Simulation summary

Within LDA, Sc2Ge2S5 in P-3m1 is found to have a volume of 19.4 A^3/atom.

Zr<sub>2</sub>V in P-6m2 was studied in GGA-PBE, where its calculated electronic band gap equals 0.00 eV.

Within GGA-PBE, SnSi<sub>5</sub>C<sub>4</sub>Ge<sub>2</sub> in P3m1 is found to have a volume of 14.9 A^3/atom.

Within GGA-PBE, Hf<sub>3</sub>CN<sub>2</sub> in P-3m1 (+2% uniaxial strain along [0001], other dimensions held) is found to have an electronic density of states near the Fermi level (within about 0.2 eV) of 0.265 states/eV per atom.

La<sub>2</sub>YAl<sub>3</sub>O<sub>9</sub> in Cmmm (+3% biaxial strain in the (001) plane) was studied in GGA-PBE, where its longest center-to-vertex distance in the Al coordination polyhedron equals 1.967 angstrom and its (001) out-of-plane strain equals -2.027 %.

BaHg<sub>2</sub>As<sub>2</sub> in I4/mmm was studied in PBE+D3+SOC (remark: doubtful: it includes the strain energy of another functional's geometry), where its E<sub>form</sub> equals -0.39 eV atom⁻¹.

zinc blende SiC was studied in r2SCAN+rVV10, where its volume equals 10.3 A^3/atom. In the lab, it shows a volume of 10.35 Å³/atom (diffraction).

Within CHGNet 0.3.0+D3(BJ) (machine-learned potential), GeSiN<sub>2</sub>O in Cm (+1.5% uniaxial strain along [010]) is found to have a volume of 12.7 A^3/atom.